Formula  Space group  System  Functional  Remark  Result  measured
MnPd₆Zn  P4/mmm  -  optPBE-vdW  -  magnetization M 0.53 μB per atom  -
Cu2ZnO3  P-3m1  -  PBEsol  -  E_form -0.76 eV/atom  -
AuCsSe₂  P4/mbm  at 0.5 gigapascals  GW (G0W0@r2SCAN)  -  calculated E_gap 2.21 eV  -
IrMg₂Pt₉  P4/mmm  -  vdW-DF2  -  calculated E_gap 0.00 eV  -
AuGd₃In₃Pt₂  P-62m  -  SevenNet-l3i5 (machine-learned potential)  -  E_form -0.93 eV/atom  -
indium monosulfide  Pnnm  uniaxial strain ε = -3% along [100]  DD-RSH-CAM  -  calculated E_gap 2.37 eV  unstrained InS (Pnnm): band gap = 1.9 eV (single crystal, 300 K, optical measurements)
Ba₂O₉SnSrZr₂  P-3m1  -  HSE06  -  calculated E_gap 5.53 eV  -
Ag2CuIn2  I4mm  -  r2SCAN  -  electronic DOS in a window of about ±0.2 eV centered on the Fermi energy 0.270 states/eV per atom  -
CaCs₂S₄Zn₂  C2/m  uniaxial strain ε = -1% along [010]  PBEsol  -  average volume per atom 25.5 Å3/atom  -
Hg₂S₄Si  I-42m  -  r2SCAN  -  conduction-band effective mass 0.21 m₀  -
gold  Cmcm  -  PBEsol  -  transverse wave speed c_T in a polycrystalline solid 1.213 km s⁻¹; Debye temperature from elastic constants 159.3 K  Au (3-layer polytype, Fm-3m): Debye temperature = 170 K (calorimetric, Debye curve fitted where Cm = half of 3R); Au (Fm-3m): transverse speed of sound = 1.2 km/s (polycrystal, 295 K)
Zr2MnFeIr2Al2  P-4m2  -  LDA  -  calculated E_gap 0.00 eV  -
BaFeO₆Sb  P312  -  PBEsol  -  magnetization M 0.33 μB per atom  -
MgSe₃SnZn  P3m1  -  PBEsol  -  average volume per atom 21.7 Å3/atom  -
Al₆Nb  C2/m  uniaxial strain ε = +1.6% along [001]  HSE06  -  average volume per atom 16.7 Å3/atom  -
Ga₂LaMgNi₂  P-3m1  -  TPSS  -  electronic DOS in a window of about ±0.2 eV centered on the Fermi energy 0.625 states/eV per atom  -
C₁₈H₈N₄O₂  C2/m  uniaxial strain ε = +2% along [100]  rVV10  doubtful  harmonic average of the effective mass of holes over crystal directions 1.861 m₀  -
Co₃Hf₈Ni  P4/mmm  -  PET-OMat-S (machine-learned potential)  -  K_0 126 GPa  -
CoMn₄Ta₅  P4/mmm  -  r2SCAN  -  magnetization M 0.17 μB per atom  -
BiP₄Sb₃Te₄  P1  -  vdW-DF2  doubtful: it relaxed to a cell whose proportions differ from the given one's by over 8%; without LO-TO splitting  ω_max(Γ) 363 cm-1  -
monoclinic niobium ditelluride  C2/m  uniaxial strain ε = +1.5% along [010]  TASK  -  electronic DOS in a window of about ±0.2 eV centered on the Fermi energy 0.386 states/eV per atom  -
1T-HfTe2  P-3m1  +1.6% uniaxial strain along [11-20]  r2SCAN+D3(BJ)  -  unit cell dimension a 3.975 Å; c 6.731 Å; density 7.748 g/cm³; ⟨d_NN⟩ 2.875 Å; minimum first-shell distance around Te 2.875 Å; d_max from Te to its first coordination shell 2.887 Å  unstrained HfTe2 (CdI2 type, P-3m1): a = 3.951, c = 6.659 Å
AlBGa₃P₅  R3m  -  HSE06  -  average volume per atom 18.7 Å3/atom  -
tetragonal thallium monoselenide  -  -  PBEsol  -  average volume per atom 27.5 Å3/atom  volume = 28.02 Å³/atom (diffraction)